Computed values

Cs2GeTe3 (C2/m) was studied in HSE, where its calculated least direct gap equals 1.53 eV.
Within r2SCAN+rVV10, MgCuAs (magnesium copper arsenide) (Pnma) is found to have a volume of 16 Å³ per atom. In experiments on MgCuAs (Pnma), the volume is 16.40 Å³/atom (diffraction).
The S_Sn defect in Ti3Sn2O10 (titanium tin oxide) (Cmm2) was studied in the study of a defect in HSE06 (with r2SCAN's lattice and size correction), where its defect's donor level by HSE06, below the conduction-band bottom equals 1.77 eV and its defect's deepest level by HSE06, from the nearer band edge equals 1.66 eV.
Within r²SCAN, Sc3ZrO6 (scandium zirconium oxide) (P21/m) is found to have a density of 4.83 g/cm³, an energy above competing phases of 70 meV/atom, a cohesive energy of 7.16 eV/atom and a states at Fermi level of 0.06 per eV per atom.